DFT results

CrSc₃O₆ in R3̄, #148 by BLYP -> formation energy from the elements -3.31 eV atom⁻¹
L12 Rh₃Zr by vdW-DF3-opt2 -> bulk modulus B_0 227 GPa
KSb₅S₈ in Pc, #7 by r²SCAN -> cell length a 8.371 Å, unit-cell parameter b 19.679 Å, lattice parameter c 12.369 Å, β angle 131.77 deg
antifluorite Na2Se in Fm-3m by HSE -> calculated bandgap energy 2.98 eV
rutile-type cobalt fluoride by B3LYP -> formation energy from the elements -2.57 eV atom⁻¹ [experimental value: formation enthalpy -661.1 kJ/mol (298 K)]
3C-SiC in F-43m by r2SCAN0 -> formation energy from the elements -0.34 eV atom⁻¹ [experimental value: formation enthalpy -65.3 kJ/mol (β, cubic, 298 K)]
NaGe₃P₃ in Pmc2₁, #26, at the r²SCAN equilibrium geometry by r2SCAN0 -> calculated minimum vertical gap between the valence and conduction bands 2.86 eV
tetragonal bismuth chloride oxide in P4/nmm, #129 by vdW-DF-cx (remark: without LO-TO splitting) -> highest Γ-point phonon frequency 469 cm⁻¹
Ga2SnGeS6 in Fdd2, on the r2SCAN+rVV10 structure by B3LYP -> calculated bandgap energy 2.53 eV
rock salt vanadium monoxide by optB88-vdW -> local spin moment on V 1.72 Bohr magnetons
Ga₅Ba₄LiSe₁₂ in P4̄2₁c, #114 by r²SCAN -> cohesive energy 3.90 eV atom⁻¹
GdCd₄O₁₀B₃ in Cm, #8 by HSE -> calculated minimum vertical gap between the valence and conduction bands 3.76 eV
wurtzite beryllia in P6₃mc, #186 by B3LYP -> cell length a 2.699 Å, lattice parameter c 4.384 Å [experimental value: a = 2.697, c = 4.378 Å (wurtzite, 298 K)]
chalcopyrite-type ZGP, at the r²SCAN equilibrium geometry by QSGW -> calculated bandgap energy 2.24 eV [experimental value: band gap 2.2 eV (chalcopyrite, 298 K)]
zinc selenite in Pbca, #61 by HSE -> cell length a 6.253 Å, unit-cell parameter b 11.960 Å, lattice parameter c 7.388 Å [experimental value: a = 6.225, b = 11.976, c = 7.188 Å (diffraction, on the paper's own axes)]
pyrite-type silicon diphosphide in Pa3̄, #205 by SCAN -> cell length a 5.708 Å [experimental value: a = 5.691 Å (diffraction)]
cubic cobalt diselenide in Pa3̄, #205 by r²SCAN -> local spin moment on Co 1.11 Bohr magnetons
Heusler Ni2HfAl in Fm-3m by vdW-DF2 -> local spin moment on Ni 0.00 Bohr magnetons
calcium metagermanate perovskite in Pnma, #62 by rVV10 -> calculated minimum vertical gap between the valence and conduction bands 2.03 eV
niobium pentaiodide in P1̄, #2, at the r2SCAN+rVV10 geometry by DD-RSH-CAM with spin-orbit coupling -> calculated bandgap energy 1.24 eV [experimental value: NbI5 (phase not stated): band gap 1.0 eV]
KAl3(SO4)2(OH)6 in R-3m by B3LYP -> Debye temperature 617 K
Cu₂CsI₃ in Cmcm, #63 by vdW-DF-cx -> cell length a 10.011 Å, unit-cell parameter b 13.020 Å, lattice parameter c 6.159 Å [experimental value: a = 10.505, b = 13.147, c = 6.072 Å (diffraction, on the paper's own axes)]
manganese bromide in P3̄m1, #164 by optB86b-vdW -> formation energy from the elements -0.79 eV atom⁻¹ [experimental value: formation enthalpy -384.9 kJ/mol (hexagonal, 298 K)]
marcasite iron ditelluride by LAK -> cell length a 5.721 Å, unit-cell parameter b 6.845 Å, lattice parameter c 4.257 Å [experimental value: a = 5.26 Å (ε, oP6, on the paper's own axes)]